Simulation summary

Q: What does GGA-PBE give for In2GaN3 (space group I4/mmm) (remark: doubtful: it includes the strain energy of another functional's geometry)?
A: The E_f is 0.28 eV/atom.

Q: What does GGA-PBE give for NbMoSe2Te2 (space group Pm)?
A: The near-Fermi-level density of states (DOS, window half-width ≈ 0.4 eV) is 0.430 states/eV per atom.

Q: What does GGA-PBEsol give for CdGa2S4 (space group Fd-3m)?
A: The electron effective mass m* is 0.11 m_0.
Measurements on CdGa2S4 (I-4) find an electron mass of 0.19 m_e (single crystal, in the basal plane, 10 K, analysis of measured exciton spectra).

Task: estimate the DFT-LDA result for monoclinic CuF2 (space group P21/c) (remark: not the ground state; doubtful: it includes the strain energy of another functional's geometry).
Answer: E_f -1.61 eV/atom
When it is measured, the formation enthalpy is -538.9 kJ/mol (monoclinic, 298 K).

Q: What does HSE06@PBE give for TaNbO5 (space group P2_1/m) (-1.2% uniaxial strain along [010])?
A: The calculated minimum vertical band gap is 4.723 eV.

Task: estimate the r²SCAN result for θ-Al2O3 (space group C2/m).
Answer: electron effective mass m* 0.40 m_0

Task: estimate the GGA-PBEsol result for L12 Ni3Fe (space group Pm-3m) (on the lattice of Ni3Al).
Answer: near-Fermi-level density of states (DOS, window half-width ≈ 0.2 eV) 0.767 states/eV per atom, spin polarisation near the Fermi level -59.09 %, G_VRH 98.62 GPa, isotropic Young's modulus in the Voigt–Reuss–Hill (VRH) scheme 253.3 GPa, elastic tensor component C11 279.9 GPa and elastic tensor component C12 153.3 GPa
Measurements on unstrained Ni3Fe (Pm-3m) find a C11 of 246 GPa (298 K) and a C12 of 148 GPa (298 K).

Task: estimate the GGA-PBE result for CdHgTe2 (space group P-6m2) (remark: doubtful).
Answer: near-Fermi-level density of states (DOS, window half-width ≈ 0.2 eV) 0.227 states/eV per atom

Q: What does GGA-PBE give for CuMnSb (space group I-4m2) (+2% biaxial strain in the (001) plane)?
A: The average volume per atom is 19.2 Å3/atom.

Task: estimate the DFT-LDA result for CaNi4O8 (space group R-3m) (-1.2% biaxial strain in the (0001) plane).
Answer: magnetic moment per atom 0.13 μB per atom

Task: estimate the WC result for 6H-SiC (space group P63mc).
Answer: calculated bandgap energy 1.95 eV
Experiment gives it a band gap of 3.0 eV (6H, indirect).

Q: What does GGA-PBE give for TiSi2O6 (space group C222) (+4.5% shear strain between [001] and [100])?
A: The strain energy is 2.151 meV/atom and the shearing stress (τ) is 1.092 GPa.

Task: estimate the PET-OMAD-S (machine-learned potential) result for YScGaN3 (space group Cm).
Answer: lowest zone-centre optic mode frequency (negative when imaginary) 63.33 1/cm

Task: estimate the GGA-PBE result for CoAl5 (space group R-3c) (on the lattice of MoAl5).
Answer: near-Fermi-level density of states (DOS, window half-width ≈ 0.4 eV) 0.681 states/eV per atom

Q: What does HSE06@PBE give for MgSn5O6 (space group P4mm) (+2.4% biaxial strain in the (001) plane)?
A: The calculated bandgap energy is 1.37 eV.

Q: What does GGA-PBEsol give for MgZnO2 (space group P3m1)?
A: The elastic tensor component C33 is 171.4 GPa, the elastic tensor component C44 is 43.21 GPa, the Poisson's ratio (Hill) is 0.352, the isotropic aggregate VP is 6.643 km s⁻¹, the S-wave velocity of the polycrystalline material is 3.177 km s⁻¹ and the Debye temperature from elastic constants is 466.8 K.